Simulation summary

crystal & space group & case & theory & average volume per atom [Å^3/atom] & measured \\
\hline
BaPbZr$_2$O$_6$ & P4/mmm & uniaxial strain ∥ [110]: -4.5% & revPBE & 14.9 & - \\
PtPd2NiSi4 & Pm & at 4.5 GPa & PBE & 14.2 & - \\
Rb4KNaAu2O2 & P4/mmm & -4.5% biaxial strain in the (001) plane & PBEsol+D3 & 26.2 & - \\
ordered GaSb$_{0.5}$As$_{0.5}$ & P3m1 & - & PBE+D3(BJ) & 25.8 & - \\
NaCl-type SnS & - & - & r2SCAN & 24.4 & volume 24.39 Å³/atom (diffraction) \\
HfTa4W2C7 & R3m & - & r2SCAN & 11.1 & - \\
ordered Bi$_2$S$_{1.5}$Te$_{1.5}$ & Cm & (100)-plane biaxial strain: +2.4% & PBE+D3(BJ) & 29.8 & - \\
Hf$_2$SeSF$_4$ & P4/mmm & - & PET-MAD-S 1.6 (machine-learned potential) & 21.3 & - \\
MgLa$_2$Ni$_2$ & P4/mbm & (001)-plane biaxial strain: -1% & PET-OMAD-S (machine-learned potential) & 21.3 & - \\
FeCo$_7$ & P4/mmm & - & EAM (force field) & 11.2 & - \\
TaVSi$_4$ & P6$_2$22 & - & LDA & 13.2 & - \\
TaWN$_2$ & Pmm2 & - & MACE-MPA-0 (machine-learned potential) & 10.3 & - \\
SnGe2Si3N8 & Pm & +1% uniaxial strain along [001] & PBE & 12.3 & - \\
wurtzite BeTe & P6$_3$mc & - & r2SCAN & 22.7 & - \\
CaIn & Pm$\bar{3}$m & - & PBEsol & 27.3 & - \\
Mg$_2$LaTe$_3$F & P$\bar{6}$m2 & (0001)-plane biaxial strain: +2.4% & PET-MAD-S 1.6 (machine-learned potential) & 26.4 & - \\
CdMnSe$_2$ & I4$_1$/amd & - & SevenNet-0 (machine-learned potential) & 21.9 & - \\
BiF3 & Pnma & - & PET-OMAD-S (machine-learned potential) & 13.9 & BiF3 (Fm-3m): volume 12.10 Å³/atom (295 K, diffraction) \\
SnMgSTe & R3m & (0001)-plane biaxial strain: -1% & r²SCAN+rVV10 & 25.3 & - \\
CaCN$_2$ & R$\bar{3}$m & - & optB88-vdW & 14.6 & volume 14.54 Å³/atom (diffraction) \\
Pb2ZrTiO6 & Pmm2 & -4.5% uniaxial strain along [010] & PBEsol & 13.7 & - \\
Ge3Si5 & P3m1 & -1% biaxial strain in the (0001) plane & GFN1-xTB (tight binding) & 22.5 & - \\
WO$_3$ & Pm$\bar{3}$m & - & PBE & 14.1 & WO3 (P21/c): volume 13.22 Å³/atom (diffraction) \\
MgFeO$_3$ & R$\bar{3}$ & - & PET-OMat-S (machine-learned potential) & 10.4 & - \\